Simulation summary

Experimentally, unstrained CdTe (F-43m) has a volume of 34.01 Å³/atom (diffraction). rocksalt cadmium(II) telluride (space group Fm-3m) (biaxially strained by -0.75% in the (111) plane) was studied in LAK, where its volume equals 30.1 Å^3/atom.

In2Ga4AlAs7 (space group R3m) was studied in DFT-PBEsol, where its volume equals 24.3 Å^3/atom.

cubic As4IrRh3Zr4 (space group P-43m) was studied in DFT (LDA), where its volume equals 18.1 Å^3/atom.

monoclinic ordered Sc0.75Al0.25N (space group P2/m) (biaxially strained by +0.75% in the (100) plane) was studied in DFT-PBEsol, where its volume equals 10.7 Å^3/atom.

Within Stillinger-Weber (force field), trigonal Cd2S2TeZn (space group P3m1) (+1.5% uniaxial strain parallel to [1-100]) is found to have a volume of 25.9 Å^3/atom.

Within DFT (r2SCAN), hexagonal S2Sc6Zn (space group P-6) is found to have a volume of 19.0 Å^3/atom.

Within rVV10, hexagonal AlC2GeTi4 (space group P-6m2) is found to have a volume of 13.9 Å^3/atom.

Within DFT-PBEsol, cubic CuO3Sm (space group Pm-3m) is found to have a volume of 10.7 Å^3/atom.

trigonal ordered Ta0.5Nb0.5P (space group P3m1) was studied in DFT-PBEsol, where its volume equals 18.8 Å^3/atom.

Within DFT (r2SCAN), trigonal Cd2HgSSe2 (space group P-3m1) is found to have a volume of 22.4 Å^3/atom.

orthorhombic ordered In0.25Ga0.75P0.5Sb0.5 (space group Cmm2) (ordered Cmm2 structure) was studied in PET-OMat-S (machine-learned potential), where its volume equals 26.7 Å^3/atom.

Within DFT-PBEsol, tetragonal Ba2O4Sc (space group I4/mmm) is found to have a volume of 16.2 Å^3/atom.

tetragonal GaMgPd6 (space group P4/mmm) was studied in MACE-MPA-0 (machine-learned potential), where its volume equals 15.6 Å^3/atom.

monoclinic S2Sc3Te2 (space group C2/m) was studied in DFT-PBEsol, where its volume equals 22.7 Å^3/atom.

Within EAM (force field), orthorhombic Co3Cu3Pt (space group Imm2) is found to have a volume of 11.7 Å^3/atom.

Experiment gives AgInSe2 (I-42d) a volume of 27.00 Å³/atom (diffraction). Within DFT-PBEsol, orthorhombic AgInSe2 (AISe) (space group Pmn2_1) is found to have a volume of 27.6 Å^3/atom.

Bi2Si2O7 (space group C2/m) was studied in MACE-MPA-0 (machine-learned potential), where its volume equals 14.3 Å^3/atom.

When Co (P63/mmc) is measured, the volume is 11.08 Å³/atom (diffraction). hcp cobalt metal was studied in TM, where its volume equals 10.4 Å^3/atom.

trigonal Ag2BaMgO8V2 (space group P-3) (-1.6% uniaxial strain parallel to [0001]) was studied in hybrid DFT (HSE06), where its volume equals 13.6 Å^3/atom.

Ag2CdSiS2Se2 (space group C2) (-0.8% biaxial strain in the (001) plane) was studied in DFT (r2SCAN), where its volume equals 23.7 Å^3/atom.

In the lab, C10H6N4O4 (Fmmm) shows a volume of 9.86 Å³/atom (293 K, diffraction). C10H6N4O4 (space group Fmmm) was studied in PET-MAD-S 1.6+D3(BJ) (machine-learned potential), where its volume equals 9.7 Å^3/atom.

orthorhombic O8V2W (space group Cmm2) (biaxially strained by -1% in the (001) plane) was studied in DFT-PBEsol, where its volume equals 12.6 Å^3/atom.

Within DFT (r2SCAN), rhombohedral BeCu4S5 (space group R3m) (biaxially strained by +0.5% in the (11-20) plane) is found to have a volume of 16.7 Å^3/atom.

Within PET-OMat-S (machine-learned potential), rhombohedral CoF6Ga (space group R-3) is found to have a volume of 12.5 Å^3/atom.